DFT results

Within r2SCAN, Ir6NbTi (No. 123) is found to have a volume of 14.6 Å3/atom. AcZrTa5W3 (P4/nmm) was studied in r2SCAN, where its volume equals 19.9 Å3/atom. Within PBE, Co2SrGe2 (No. 139) is found to have a volume of 17.8 Å3/atom. Within r²SCAN+D4, ZnWO4 (P2/c) is found to have a volume of 10.9 Å3/atom. Experiment gives ZnWO4 (P2/c) a volume of 11.03 Å³/atom (diffraction).